SrCd2As2 (P-3m1): theory against experiment

Lattice constant c: calculated: r²SCAN 7.456 Å; GGA-PBE 7.484 Å; HSE 7.449 Å; GGA-PBEsol 7.341 Å | lab: 7.42 Å
Lattice constant a: calculated: HSE 4.482 Å; GGA-PBEsol 4.441 Å; r²SCAN 4.483 Å; GGA-PBE 4.516 Å | lab: 4.46 Å